First-principles data

crystal; space group; case; theory; remark; result; observed
LiSr2CuO4; P4/mmm; -; DFT-r2SCAN; -; lowest ω_opt(Γ) (< 0 if imaginary) 113.4 1/cm; -
TiNbRuAl5; #123; -; DFT-PBEsol; -; E_f -0.34 eV/atom; -
AlPt; P4/mmm; -; HISS; -; calculated bandgap energy 0.00 eV; AlPt (cubic chiral B20 (FeSi type), P213): band gap 0 eV (metallic, no gap)
BeZn3Hg2S5Se; #8; -; DFT-r2SCAN; doubtful; direction-averaged hole mass mh (harmonic mean) 0.406 m0; -
Sr2ScNbO6; #225; -; DFT-r2SCAN; -; "lowest ω_opt(Γ) (< 0 if imaginary) -151.2 1/cm; average electronic part of the relative permittivity 4.486; polarization-averaged long-wavelength refractive index 2.118; ne − no 0.000"; -
BeCd2S3; #119; -; DFT-r2SCAN; -; "arithmetic mean of the Voigt and Reuss shear moduli 24.62 GPa; aggregate Young's modulus Y (VRH) 66.16 GPa; elastic tensor component C11 107.6 GPa; elastic tensor component C12 36.15 GPa; elastic tensor component C13 61.15 GPa"; -
AlNbO4; #216; -; DFT-PBEsol; -; "Poisson's ratio (Hill) 0.401; polycrystalline longitudinal sound velocity 7.586 km/s; transverse sound velocity vt of the polycrystalline aggregate 3.089 km/s; θD from elastic constants 362.6 K"; -
Sc2InGaO6; P-3m1; -; v2-sregTM; -; direction-averaged hole mass mh (harmonic mean) 0.739 m0; -
Al4NP2As; #25; -0.5% [001] uniaxial strain; DFT-r2SCAN; -; longest As–neighbour distance in the first coordination sphere 2.394 Å; -
K2SrMgP2; #115; -; DFT-r2SCAN; -; lowest ω_opt(Γ) (< 0 if imaginary) 64.17 1/cm; -
Cu2AuAsSe4; #121; -; DFT-r2SCAN; -; "density 6.561 g/cm^3; average distance from each atom to its closest neighbor 2.424 Å; unit-cell edge length a 5.744 Å; lattice parameter c 10.96 Å; average bond length from Cu to its 4 closest atoms 2.394 Å; average bond length from Au to its 4 closest atoms 2.586 Å"; -
CsNaCdTe2; #119; -; r2SCAN-L; -; direction-averaged hole mass mh (harmonic mean) 0.539 m0; -
Ba4Mg2Sb3As; #8; -; DFT-HSE06; -; calculated bandgap energy 1.21 eV; -
Ta4AlW5; #123; -; DFT-r2SCAN; -; "density 16.78 g/cm^3; average distance from each atom to its closest neighbor 2.768 Å; unit-cell edge length a 3.277 Å; lattice parameter c 15.39 Å; average nearest-neighbor distance at the 8-coordinate Al site 2.686 Å"; -
Rb4HCl2Br; #10; +0.5% [100] uniaxial strain; DFT-HSE06; -; lowest ω_opt(Γ) (< 0 if imaginary) 35.95 1/cm; -
Sc5Al3N8; #47; -; DFT-HSE06; -; calculated smallest direct gap 1.512 eV; -
KLiO; I4/mmm; -; DFT-HSE06; -; E_f -1.36 eV/atom; -
ScAlTe3; P21/m; -; DFT-PBEsol; -; me* 0.74 m0; -
Ti2RhPtIn2; P-6m2; -; DFT-PBEsol; -; "electronic density of states near the Fermi level (within about 0.2 eV) 0.538 states/eV per atom; arithmetic mean of the Voigt and Reuss shear moduli 42.78 GPa; aggregate Young's modulus Y (VRH) 117.8 GPa; elastic tensor component C11 259.1 GPa; elastic tensor component C12 162.2 GPa; elastic tensor component C13 79.44 GPa"; -
Rh3AgGa2; #123; -; DFT-PBEsol; -; "electronic density of states near the Fermi level (within about 0.4 eV) 0.504 states/eV per atom; highest Gamma-point phonon wavenumber of the calculated cell 258.2 1/cm"; -
ZnSiN2; #122; (110) plane strained biaxially by +1%; DFT-r2SCAN; -; volume 10.4 A^3/atom; -
Mn5Fe; P-62m; +2.25% shear strain between [11-20] and [1-100]; DFT-r2SCAN; -; "electronic density of states near the Fermi level (within about 0.2 eV) 1.197 states/eV per atom; strain energy 2.026 meV atom⁻¹; tangential stress 2.675 GPa"; -
In; #166; -; PET-MAD-S 1.6 (machine-learned potential); -; volume 26.1 A^3/atom; In (I4/mmm): volume 25.49 Å³/atom (diffraction)
Nb3Mo5; #229; -; DFT-r2SCAN; -; calculated bandgap energy 0.00 eV; -